DFT results

Within RPBE, platinum diselenide (P-3m1) (remark: it relaxed far from the starting structure) is found to have a volume of 32.8 Å³/atom. Experiment gives it a volume of 20.18 Å³/atom (diffraction).

Within rev-vdW-DF2, Pb2VO2(SeO3)2Cl (P21) is found to have a volume of 15.8 Å³/atom. Measurements on it find a volume of 15.75 Å³/atom (293 K, diffraction).

thallium(I) oxide (R-3m) was studied in vdW-DF2, where its volume equals 27.6 Å³/atom. Experiment gives it a volume of 22.51 Å³/atom (diffraction).

Within r²SCAN+U, hexagonal lutetium manganite (P63cm) is found to have a volume of 12.0 Å³/atom. When it is measured, the volume is 11.96 Å³/atom (293 K, diffraction).

Within revPBE+D3, D022 niobium trialuminide is found to have a volume of 15.1 Å³/atom.

Within BLYP, Ho-211 (BaHo2CuO5) is found to have a volume of 14.4 Å³/atom. Measurements on BaHo2CuO5 (Pnma) find a volume of 13.67 Å³/atom (diffraction).

Within vdW-DF2, K2B4O7 (P-1) is found to have a volume of 12.4 Å³/atom. As measured, K2B4O7 (P-1) has a volume of 11.92 Å³/atom (diffraction).

Within DFT (PBE), EuVO4 (I41/amd) is found to have a volume of 14.4 Å³/atom.

Within AM05, Ba2SmInTe5 (Cmc21) is found to have a volume of 36.0 Å³/atom. Experiment gives it a volume of 35.76 Å³/atom (153 K, diffraction).

C15 ZrCr2 (Fd-3m) was studied in vdW-DF-cx, where its volume equals 14.7 Å³/atom. When it is measured, the volume is 15.65 Å³/atom (diffraction).

Cs2Ag2TiS4 (P42/mcm) was studied in PBE0, where its volume equals 28.6 Å³/atom. In experiments on it, the volume is 27.35 Å³/atom (153 K, diffraction).

Within PBE0, VAu2 (Cmcm) is found to have a volume of 17.1 Å³/atom. In the lab, it shows a volume of 15.93 Å³/atom (diffraction).